With HSE06 hybrid DFT, we obtain for Co(Bi) in Bi2Se3O10 (C2/c, monoclinic) (1 of 4 replaced) a lattice constant a of 15.95 Å, a lattice constant b of 7.921 Å, a lattice constant c of 8.076 Å, a mean distance from the doped site to its 7 nearest neighbours of 2.302 Å and a change in volume per atom of -0.557 %. With GGA-PBEsol, we obtain for Pb substituting for In (site 1 of 2) in Sc12CuIn3 (P4/mmm) (1 in 6) a lattice constant a of 4.449 Å, a lattice constant c of 17.49 Å, a mean distance from the doped site to its 12 nearest neighbours of 3.168 Å and a change in volume per atom of 0.315 %. Calculations on chalcopyrite CdSiAs2 (I-42d, tetragonal) with r2SCAN meta-GGA yield a lattice constant a of 5.920 Å and a lattice constant c of 10.94 Å. When it is measured, a = 5.884, c = 10.882 Å (chalcopyrite, 298 K). With r2SCAN meta-GGA, we obtain for Sn substituting for Se in rock-salt MgSe (Fm-3m) (1 in 27) a lattice constant a of 5.497 Å, a mean distance from the doped site to its 6 nearest neighbours of 2.874 Å and a change in volume per atom of 1.315 %. With r2SCAN meta-GGA, we obtain for Ba5Ca (Amm2, orthorhombic) a lattice constant a of 7.252 Å, a lattice constant b of 4.387 Å and a lattice constant c of 23.15 Å. With GGA-PBEsol, we obtain for TaCo2 (Fd-3m, cubic) a lattice constant a of 6.643 Å. Measurements on it find a = 6.72 Å (β, C15 Cu2Mg type, high-temperature phase). With r2SCAN meta-GGA, we obtain for Pd5InGe (P4/mmm, tetragonal) a lattice constant a of 4.022 Å and a lattice constant c of 6.971 Å. Calculations on Se(As) (next to 2 Ga and 2 In) in InGa3PAs3 (P1, triclinic) (1 of 12 replaced) with r2SCAN meta-GGA yield a lattice constant a of 4.055 Å, a lattice constant b of 7.027 Å, a lattice constant c of 7.067 Å, a mean distance from the doped site to its 4 nearest neighbours of 2.612 Å and a change in volume per atom of 1.282 %. With r2SCAN meta-GGA, we obtain for CuMnVO4 (Cmcm, orthorhombic) (remark: not the ground state) a lattice constant a of 5.806 Å, a lattice constant b of 8.673 Å and a lattice constant c of 6.356 Å. Experiment gives it a = 5.787, b = 8.807, c = 6.41 Å (293 K, diffraction, on the paper's own axes). Calculations on Se(C) (site 2 of 2) in AgC2N3 (Pnma, orthorhombic) (1 of 16 replaced) with r2SCAN meta-GGA yield a lattice constant a of 16.41 Å, a lattice constant b of 3.555 Å, a lattice constant c of 6.151 Å, a mean distance from the doped site to its 2 nearest neighbours of 1.753 Å and a change in volume per atom of 2.683 %. Calculations on Ba(La) in La2Pt6PdB (R-3m, rhombohedral) (1 of 8 replaced) with r2SCAN meta-GGA yield a lattice constant a of 5.665 Å, a lattice constant c of 20.36 Å, a mean distance from the doped site to its 6 nearest neighbours of 3.199 Å and a change in volume per atom of 0.515 %. With r2SCAN meta-GGA, we obtain for Ga3Al5N7As (Cm, monoclinic) a lattice constant a of 21.78 Å, a lattice constant b of 3.240 Å and a lattice constant c of 5.604 Å.